Computed values

Formula	Symmetry	Theory	V/N [A^3/atom]	lab value
Ge2SiN4	Cc, monoclinic	PBEsol	10.7	-
AgTe	P6_3/mmc, hexagonal	PBE	25.5	AgTe (Pnma): volume 25.74 Å³/atom (diffraction)